Calculated properties

compound, symmetry, system, theory, mean atomic volume [Å³/atom], lab value
rutile germanium dioxide, "P4_2/mnm, no. 136", -, AM05, 9.7, volume 9.20 Å³/atom (diffraction)
PrPt4In, "F-43m, no. 216", under biaxial strain of +0.5% in the (001) plane, DFT (PBEsol), 18.2, -
calcite-type vanadium borate, -, -, PBE+U, 9.4, volume 8.64 Å³/atom (diffraction)
Nb4CN3, P-3m1, -, DFT (PBEsol), 10.8, -
AsSb3, "Cm, no. 8", under biaxial strain of -0.5% in the (100) plane, DFT-LDA, 27.2, -
AlB7P8, "P-6m2, no. 187", pressurized to 1.5 GPa, PBE+D3(BJ), 15.4, -
MoN (molybdenum mononitride), "P6_3/mmc, no. 194", -, DFT (PBEsol), 9.8, MoN (P63mc): volume 10.01 Å³/atom (diffraction)
CaZn2Ge2, P4/nmm, -, DFT (PBE), 20.1, CaZn2Ge2 (I4/mmm): volume 19.23 Å³/atom (diffraction)
MgPb3Se2Te2, P3m1, -, PET-OMat-S (machine-learned potential), 39.7, -
SnCu3O4, "P2/m, no. 10", pressurized to 1.5 GPa, WC, 12.3, -
Pb2SbTaO6, "P4/mmm, no. 123", -, DFT (PBE), 14.7, -
InGaPSb, Pmm2, -, DFT (PBEsol), 26.9, -
Sn2TiS3Se3, "P3m1, no. 156", -, PBE+D3(BJ), 22.5, -
Fe4Co3Ni, "Im-3m, no. 229", -, r²SCAN+rVV10, 11.3, -
AgSe, "Fm-3m, no. 225", -, DFT-LDA, 19.2, -
fluorite-type strontium chloride, -, initial structure: fluorite, DFT (PBEsol), 27.5, volume 28.30 Å³/atom (diffraction)
NbMo, "Cmmm, no. 65", -, DFT-LDA, 16.1, -
Fe2Co3Ni3, "P-4m2, no. 115", under biaxial strain of +2.25% in the (001) plane, MEAM (force field), 11.5, -
In2BSbAs2, "Imm2, no. 44", under biaxial strain of -1.5% in the (001) plane, PET-OMAD-S (machine-learned potential), 23.8, -
Ni2AsSb, P-6m2, -, r2SCAN meta-GGA, 15.7, -
Ca2Cd2O3S, "P4/mmm, no. 123", -, MACE-MPA-0 (machine-learned potential), 16.3, -
Ge3Si3N8, "C2, no. 5", under biaxial strain of -1.6% in the (001) plane, SevenNet-0 (machine-learned potential), 10.4, -
ScBiAl2O6, "P-3m1, no. 164", -, PET-OMat-S (machine-learned potential), 11.8, -
Ge4SSeTe2, "Pm, no. 6", -, rev-vdW-DF2, 25.4, -
Ba4Zr3SnO12, "Im-3m, no. 229", -, DFT (PBE), 15.2, -
PtS, P42/mmc, -, r2SCAN meta-GGA, 18.7, volume 18.36 Å³/atom (diffraction)
HfWSi, P3m1, -, vdW-DF2, 19.0, -
Hg2ZnTe3, "P3m1, no. 156", -, AM05, 33.8, -
Ta3Si5Ge8, "Pmm2, no. 25", -, PET-MAD-S 1.6 (machine-learned potential), 22.1, -
InSc3O6, "R3, no. 146", under biaxial strain of -2% in the (0001) plane, PET-OMAD-S+D3(BJ) (machine-learned potential), 11.4, -
WAsBr, P-6m2, -, optB86b-vdW, 20.2, -
KBiTe2, R-3m, +1.6% biaxial strain in the (0001) plane, SevenNet-l3i5 (machine-learned potential), 38.7, -